Within HSE06 hybrid DFT, Ti2Pt2TlSb (space group I-42d) is found to have a theoretical Eg of 1.16 eV. orthorhombic BaMg2O3 (space group Immm) was studied in GW (G0W0@PBEsol), where its theoretical Eg equals 4.98 eV. Within ωB97X, double perovskite Sr2AlTaO6 (space group Fm-3m) (-2.4% uniaxial strain along [001]) is found to have a theoretical Eg of 10.33 eV. Within WC, monoclinic Cs2RbIr3S6 (space group Cm) is found to have a theoretical Eg of 1.18 eV. tetragonal ordered MgS0.5Te0.5 (space group I-42d) (pressure: 2 GPa) was studied in evGW0@r2SCAN, where its theoretical Eg equals 4.22 eV. Within OFR2, tetragonal AgHg2AlTe4 (space group I-42m) (pressure: 6 GPa) is found to have a theoretical Eg of 0.68 eV. ScKF4 (space group P4/mmm) was studied in MS-PBEl, where its theoretical Eg equals 5.53 eV. clinoenstatite-type magnesium metagermanate was studied in evGW0@PBEsol, where its theoretical Eg equals 5.45 eV. In experiments on MgGeO3 (Pbca), the optical gap is 5.68 eV (polycrystal, 295 K, diffuse reflectance). trigonal Sc3SbBi2 (space group P-3m1) (at the lattice parameters of Y3SbBi2) was studied in DFT (PBEsol), where its theoretical Eg equals 0.00 eV. trigonal ScNi2P2 (space group P-3m1) was studied in WC, where its theoretical Eg equals 0.00 eV. rhombohedral CaB2HfO6 (space group R-3c) was studied in HISS+SOC, where its theoretical Eg equals 8.00 eV. Within DD-r2SCANH, geikielite (MgTiO3) (space group R-3) is found to have a theoretical Eg of 5.96 eV. As measured, it has a band gap of 3.7 eV (298 K). orthorhombic Hg2Cd2SeTe3 (space group Amm2) was studied in r2SCAN meta-GGA, where its theoretical Eg equals 0.00 eV. ZrCoAs (space group F-43m) was studied in SCAN0, where its theoretical Eg equals 2.76 eV. Rb2AuLiSe2 (space group C2/m) was studied in GW (G0W0@HSE06), where its theoretical Eg equals 3.74 eV. hexagonal chromium nitride (space group P-6m2) (at the lattice parameters of MoN) was studied in DFT (PBEsol), where its theoretical Eg equals 0.00 eV. Within MN15, triclinic SnPbGe2Si8 (space group P1) (+2.4% isotropic strain within the (010) plane) is found to have a theoretical Eg of 1.59 eV. orthorhombic BaCaZnBi2 (space group Cmc21) (+0.5% isotropic strain within the (001) plane) was studied in HSE12, where its theoretical Eg equals 0.57 eV. Within HISS, tetragonal NbTiGe (space group I4/mmm) is found to have a theoretical Eg of 0.00 eV. Within HISS+SOC, tetragonal K2CdSnS4 (space group I-4) (pressure: 1 GPa) is found to have a theoretical Eg of 3.38 eV. When K2CdSnS4 (monoclinic) at ambient pressure is measured, the band gap is 2.2 eV. Within DD-PBE0, triclinic CsKSb2SSe3 (space group P1) is found to have a theoretical Eg of 2.70 eV. Within SCC-DFTB (tight binding), bct Si (space group I4/mmm) is found to have a theoretical Eg of 1.13 eV. When Si (phase not stated) is measured, the band gap is 1.1 eV (indirect, bulk). Ba2AuAs (space group Fm-3m) was studied in HSE06 hybrid DFT, where its theoretical Eg equals 0.92 eV. Within HISS, cubic germanium selenide is found to have a theoretical Eg of 0.34 eV. Experiment gives GeSe (orthorhombic) a band gap of 1.2 eV (approximate value).